At the r2SCAN level, monoclinic Li<sub>2</sub>Cd<sub>3</sub>Cl<sub>8</sub> (space group C2/m, no. 12) shows an incompressibility of 28 GPa.
According to r2SCAN, hexagonal MoSi<sub>2</sub> has an incompressibility of 222 GPa. In the lab, MoSi2 (tetragonal, I4/mmm) shows a bulk modulus of 193.5 GPa (about 96% dense, 6.041 g/cc).
According to r2SCAN, cubic Ca<sub>3</sub>Sc<sub>4</sub>O<sub>8</sub> (space group P4<sub>3</sub>32, no. 212) has an incompressibility of 140 GPa.
At the r2SCAN level, hexagonal TiAl<sub>5</sub> (space group P6<sub>3</sub>22, no. 182) shows an incompressibility of 103 GPa.
According to r2SCAN, tetragonal Sc<sub>3</sub>C<sub>4</sub> (space group P4/mmm, no. 123) has an incompressibility of 142 GPa. Experimentally, Sc3C4 (P4/mnc) has a bulk modulus of 144 GPa.
At the r2SCAN+rVV10 level, monoclinic NH<sub>4</sub>In<sub>8</sub>(PH<sub>4</sub>)I<sub>10</sub> (space group Pm, no. 6) shows an incompressibility of 15 GPa.
According to r2SCAN, cubic In<sub>2</sub>GaS<sub>4</sub> (space group Fd-3m, no. 227) has an incompressibility of 69 GPa.
According to r2SCAN, orthorhombic SrAu<sub>2</sub>Al (space group Pnma, no. 62) has an incompressibility of 70 GPa.
According to r2SCAN, MnPtGe (space group Pnma) has an incompressibility of 138 GPa.
According to r2SCAN+rVV10, trigonal Mo<sub>2</sub>SiSe<sub>4</sub>S<sub>2</sub> (space group P-3m1, no. 164) has an incompressibility of 49 GPa.
At the r2SCAN level, hexagonal LaMg<sub>3</sub>Pd<sub>2</sub> (space group P6/mmm, no. 191) shows an incompressibility of 69 GPa.
According to r2SCAN+U, AlCr12Rh7O48 (space group R3) has an incompressibility of 35 GPa.
According to r2SCAN, rhombohedral Ta<sub>16</sub>CuGa<sub>7</sub>C<sub>4</sub> (space group R3m, no. 160) has an incompressibility of 229 GPa.
According to r2SCAN, CsRb2GaOS2 (space group P21/c, #14) has an incompressibility of 23 GPa.
According to r2SCAN+U, FeAu2CrO4 (space group R-3m) has an incompressibility of 173 GPa.
At the r2SCAN level, tetragonal NaCaB<sub>4</sub>C<sub>4</sub> (space group I422, no. 97) shows an incompressibility of 120 GPa.
According to PBEsol, monoclinic Ti<sub>4</sub>Ag<sub>9</sub>C<sub>3</sub> (space group P2/m, no. 10) has an incompressibility of 135 GPa.
At the r2SCAN level, monoclinic SmEr<sub>9</sub>Bi<sub>2</sub>Pt<sub>2</sub>Sn<sub>7</sub>Ge<sub>2</sub>SiO<sub>42</sub> (space group C2/m, no. 12) shows an incompressibility of 199 GPa.
According to r2SCAN, orthorhombic Ba<sub>2</sub>SrOs<sub>3</sub>Ir<sub>3</sub>B<sub>6</sub> (space group F222, no. 22) has an incompressibility of 167 GPa.
At the r2SCAN level, rhombohedral LiLa<sub>2</sub>Mg<sub>3</sub> (space group R-3m, no. 166) shows an incompressibility of 33 GPa.
At the r2SCAN+rVV10 level, ruarsite (RuAsS) (space group P21/c) shows an incompressibility of 171 GPa.
At the r2SCAN level, tetragonal La<sub>2</sub>Cu<sub>3</sub>Ga<sub>5</sub> (space group P4mm, no. 99) shows an incompressibility of 88 GPa.
According to r2SCAN, tetragonal Mg<sub>3</sub>Ta<sub>3</sub>Au<sub>4</sub> (space group P4/mmm, no. 123) has an incompressibility of 121 GPa.
According to r2SCAN, cubic ScO (space group Fm-3m, no. 225) has an incompressibility of 193 GPa.
According to r2SCAN, trigonal TaFeCo<sub>4</sub> (space group P3m1, no. 156) has an incompressibility of 207 GPa.
At the r2SCAN level, Y2Te3S2 (space group Cmcm) shows an incompressibility of 43 GPa.
According to r2SCAN+rVV10, TiTaN2 (space group P63/mmc) has an incompressibility of 321 GPa.
At the r2SCAN+U level, K3FeO4 (space group P212121) shows an incompressibility of 38 GPa.
According to r2SCAN, tetragonal ordered Ta<sub>2.5</sub>Nb<sub>0.5</sub>Sn (space group P-4m2, no. 115) has an incompressibility of 188 GPa.
At the r2SCAN+rVV10 level, Ga1 Na1 Te2 (space group No. 140) shows an incompressibility of 27 GPa.
At the r2SCAN+rVV10 level, tetragonal ordered Mg<sub>0.5</sub>Zn<sub>0.5</sub>Te (space group P-4m2, no. 115) shows an incompressibility of 45 GPa.
According to r2SCAN, rhombohedral Ni<sub>2</sub>Be<sub>3</sub>Si (space group R-3m, no. 166) has an incompressibility of 172 GPa.